formula & space group & system & experimental value & theory & remark & result \\
\hline
TiTaC & Imma & neutral Ta vacancy, 24-atom cell & - & r²SCAN & - & density of states N(E) averaged over approximately EF ± 0.4 eV 0.567 states/eV per atom \\
Hf2TaSe6 & P-3m1 & Sb substituting for Se (site 2 of 3), 1 in 24 & - & GGA-PBE & - & density of states N(E) averaged over approximately EF ± 0.4 eV 0.263 states/eV per atom \\
pyrite-type NiS2 & Pa-3 & Sn substituting for Ni, 1 in 8 & - & revTPSS & - & density of states N(E) averaged over approximately EF ± 0.4 eV 0.685 states/eV per atom \\
Re3MoO12 & P4/mmm & Cl substituting for O (site 4 of 4), 1 in 24 & - & AM05 & - & density of states N(E) averaged over approximately EF ± 0.4 eV 0.244 states/eV per atom \\
NbV2C3 & No. 164 & - & - & GGA-PBEsol & - & density of states N(E) averaged over approximately EF ± 0.4 eV 0.522 states/eV per atom \\
Co2FeO4 & No. 74 & - & - & WC & - & density of states N(E) averaged over approximately EF ± 0.4 eV 0.717 states/eV per atom; spin polarization near the Fermi level -75.88 %; highest spin magnetic moment among all atomic sites 2.250 μB \\
SnCd5 & No. 155 & neutral vacancy on the Cd sublattice (next to 9 Cd and 3 Sn), 24-atom cell & - & LDA & doubtful & density of states N(E) averaged over approximately EF ± 0.4 eV 0.360 states/eV per atom \\
Si6CGe5 & No. 156 & - & - & GGA-PBE & - & density of states N(E) averaged over approximately EF ± 0.4 eV 0.074 states/eV per atom \\
HfZrTiN3 & P3m1 & W substituting for Ti, 1 in 4 & - & r²SCAN & - & density of states N(E) averaged over approximately EF ± 0.4 eV 0.334 states/eV per atom \\
CuGaSSe & P3m1 & As substituting for S, 11.1% As & - & GGA-PBEsol & - & density of states N(E) averaged over approximately EF ± 0.4 eV 0.205 states/eV per atom \\
hexagonal NiSe & - & - & - & LDA & - & density of states N(E) averaged over approximately EF ± 0.4 eV 0.711 states/eV per atom \\
In2Mg2Ba4Si3Ge & No. 42 & - & - & GGA-PBEsol & - & density of states N(E) averaged over approximately EF ± 0.4 eV 0.489 states/eV per atom \\
Fe2B & I4/mcm & - & ordered moment = 1.9 μB (tetragonal CuAl2-type, for Fe) & WC & - & density of states N(E) averaged over approximately EF ± 0.4 eV 0.757 states/eV per atom; spin polarization near the Fermi level -17.61 %; highest spin magnetic moment among all atomic sites 1.874 μB \\
WCr & No. 221 & - & - & vdW-DF-cx & doubtful & density of states N(E) averaged over approximately EF ± 0.4 eV 0.568 states/eV per atom \\
Nb3Ta2N5 & No. 187 & neutral Nb-on-Ta antisite defect, 40-atom cell & - & r2SCAN+SOC & - & density of states N(E) averaged over approximately EF ± 0.4 eV 0.074 states/eV per atom \\
NbTa3C3 & No. 160 & - & - & GGA-PBE & - & density of states N(E) averaged over approximately EF ± 0.4 eV 0.321 states/eV per atom \\
CGe4Si7 & No. 8 & neutral Ge self-interstitial, 36-atom cell & - & GGA-PBEsol & - & density of states N(E) averaged over approximately EF ± 0.4 eV 0.103 states/eV per atom \\
PtTe2 & P-3m1 & - & - & PBE+D3(BJ) & doubtful & density of states N(E) averaged over approximately EF ± 0.4 eV 0.388 states/eV per atom \\
IrLaSi3 & No. 107 & neutral vacancy on the Ir sublattice, 45-atom cell & - & optB88-vdW & - & density of states N(E) averaged over approximately EF ± 0.4 eV 0.334 states/eV per atom \\
InAl3 & No. 221 & - & - & GGA-PBE & - & density of states N(E) averaged over approximately EF ± 0.4 eV 0.456 states/eV per atom; mixing energy relative to Al and In in the Fm-3m structure 158.6 meV/atom \\
spinel In5AgS8 & - & - & - & r²SCAN & - & density of states N(E) averaged over approximately EF ± 0.4 eV 0.016 states/eV per atom \\
CoRu2Mo & No. 123 & - & - & vdW-DF-cx & - & density of states N(E) averaged over approximately EF ± 0.4 eV 0.917 states/eV per atom \\
WGeSi & I4mm & Al substituting for Ge, 1 in 9 & - & GGA-PBE & - & density of states N(E) averaged over approximately EF ± 0.4 eV 0.220 states/eV per atom \\
Nb2Si3C5 & Imm2 & - & - & r²SCAN & - & density of states N(E) averaged over approximately EF ± 0.4 eV 0.475 states/eV per atom \\